Simulation summary

According to DFT-PBEsol, CaYb in Pmmn (-0.75% uniaxial strain along [100]) has an a-axis length of 3.765 Å, a lattice constant b of 5.438 Å, a c lattice constant of 15.16 Å, a crystal density of 4.560 g cm⁻³, an average nearest-neighbor distance of 3.757 Å and a minimum first-shell distance around Ca of 3.765 Å.

At the DFT-PBE level, Fe12Zr2P7 in P-6, hexagonal shows an a-axis length of 8.850 Å and a c lattice constant of 3.589 Å. In the lab, it shows a = 9, c = 3.592 Å (diffraction).

At the DFT-PBE level, WSnO5 in Pmc2_1, orthorhombic shows an a-axis length of 3.770 Å, a lattice constant b of 6.204 Å, a c lattice constant of 10.84 Å, a crystal density of 5.010 g cm⁻³, an average nearest-neighbor distance of 1.886 Å and a minimum first-shell distance around W of 1.808 Å.

According to DFT-PBE, PdAg in P3m1, trigonal (-1.2% biaxial strain in the (11-20) plane) has an a-axis length of 2.830 Å, a c lattice constant of 9.263 Å, a crystal density of 10.94 g cm⁻³, an average nearest-neighbor distance of 2.807 Å, a minimum first-shell distance around Pd of 2.787 Å and a longest Pd bond length in the first coordination shell of 2.885 Å.

According to PBE+D3(BJ), TiSSe in P-3m1, trigonal (-2% uniaxial strain along [1-100]) has an a-axis length of 3.365 Å, a c lattice constant of 11.45 Å, a crystal density of 4.646 g cm⁻³, an average nearest-neighbor distance of 2.460 Å, a minimum first-shell distance around Ti of 2.405 Å and a longest Ti bond length in the first coordination shell of 2.529 Å.

At the DFT-PBE level, Ni12ScLuP7 in P-6, hexagonal shows an a-axis length of 8.985 Å and a c lattice constant of 3.624 Å.

According to DFT-PBE, ScIn2GaO6 in R3 (-1.2% biaxial strain in the (0001) plane) has an a-axis length of 5.317 Å, a c lattice constant of 14.56 Å, a crystal density of 6.152 g cm⁻³, an average nearest-neighbor distance of 2.037 Å, a minimum first-shell distance around Ga of 1.974 Å and a longest Ga bond length in the first coordination shell of 2.114 Å.

At the DFT-PBE level, chalcopyrite-type SnZnSb2 shows an a-axis length of 6.386 Å, a c lattice constant of 12.84 Å, a crystal density of 5.425 g cm⁻³ and an average nearest-neighbor distance of 2.725 Å. Experiment gives it a = 6.273, c = 12.546 Å (chalcopyrite, 298 K) and a density of 5.752 g/cm³ (chalcopyrite, X-ray).

According to DFT-PBE, Mn2Dy3B3C3 in P6_3/m, hexagonal has an a-axis length of 8.274 Å and a c lattice constant of 4.922 Å.

At the DFT-PBE level, SiO2 in P6_322, hexagonal (at 6 GPa) shows an a-axis length of 4.798 Å, a c lattice constant of 8.568 Å, a crystal density of 2.336 g cm⁻³, an average nearest-neighbor distance of 1.608 Å, a minimum first-shell distance around Si of 1.598 Å and a longest Si bond length in the first coordination shell of 1.619 Å. Experiment gives SiO2 (amorphous, fused quartz glass) at ambient pressure a density of 2.2 g/cm³ (293 K). Experiment gives SiO2 (β-tridymite (intermediate), P6322) at ambient pressure a = 5.01 Å.

At the PBE+U level, MnNa2Si2O6 in Fdd2, orthorhombic shows an a-axis length of 7.234 Å, a lattice constant b of 22.02 Å and a c lattice constant of 7.655 Å.

According to DFT-PBEsol, GaAlO3 in R3c has an a-axis length of 4.890 Å, a c lattice constant of 13.20 Å, a crystal density of 5.273 g cm⁻³, an average nearest-neighbor distance of 1.885 Å, a minimum first-shell distance around Ga of 1.916 Å and a longest Ga bond length in the first coordination shell of 2.095 Å.

According to DFT-PBEsol, ZnCd2MgO4 in Pm, monoclinic (+1.2% biaxial strain in the (001) plane) has an a-axis length of 5.334 Å, a lattice constant b of 3.446 Å, a c lattice constant of 6.041 Å, a crystal density of 5.661 g cm⁻³, an average nearest-neighbor distance of 2.024 Å and a minimum first-shell distance around O of 1.958 Å.

At the DFT-PBE level, NiIr5Sc2B2 in P4/mbm, tetragonal shows an a-axis length of 9.378 Å and a c lattice constant of 3.026 Å. Experiment gives NiIr5Sc2B2 (P4/mbm) a = 9.221, c = 3.095 Å (298 K).

At the DFT-PBE level, AuLuGe in P6_3mc, hexagonal (-1% uniaxial strain along [0001]) shows an a-axis length of 4.457 Å, a c lattice constant of 7.099 Å, a crystal density of 12.09 g cm⁻³, an average nearest-neighbor distance of 2.752 Å, a minimum first-shell distance around Lu of 2.943 Å and a longest Lu bond length in the first coordination shell of 3.549 Å. When unstrained AuLuGe (P63mc) is measured, a = 4.377, c = 7.117 Å (single crystal, 295 K, single-crystal X-ray diffraction).

According to PBE+U, MnSrNaF6 in C2/c, monoclinic has an a-axis length of 5.739 Å, a lattice constant b of 9.552 Å, a c lattice constant of 10.24 Å and a conventional unit-cell parameter β of 91.60 °.